Calculated properties

According to r2SCAN+D3, CeNi2Al3 in P6/mmm has an average volume per atom of 15.8 Å³ per atom. According to HSE06+D3, scheelite-type LLF has an average volume per atom of 11.3 Å³ per atom. When Na3PS4 (P-421c) is measured, the volume is 21.44 Å³/atom (300 K, diffraction). At the HSE06 hybrid DFT level, tetragonal sodium thiophosphate shows an average volume per atom of 21.6 Å³ per atom. Experimentally, Ca2Mg5Si8O22(OH)2 (C2/m) has a volume of 11.04 Å³/atom (diffraction). According to RPBE, Ca2Mg5Si8O22(OH)2 in C2/m has an average volume per atom of 12.0 Å³ per atom. Measurements on VN (Fm-3m) find a volume of 8.82 Å³/atom (293 K, diffraction). According to RPBE, rock-salt vanadium nitride in Fm-3m has an average volume per atom of 8.9 Å³ per atom. In the lab, LiF (Fm-3m) shows a volume of 8.17 Å³/atom (diffraction). According to B3LYP, LiF in Fm-3m has an average volume per atom of 8.1 Å³ per atom. Measurements on HoB2 (P6/mmm) find a volume of 11.85 Å³/atom (diffraction). According to revPBE, AlB2-type holmium diboride has an average volume per atom of 12.1 Å³ per atom. When LaSi (Pnma) is measured, the volume is 25.16 Å³/atom (diffraction). According to PBE+D3, FeB-type lanthanum monosilicide has an average volume per atom of 24.7 Å³ per atom.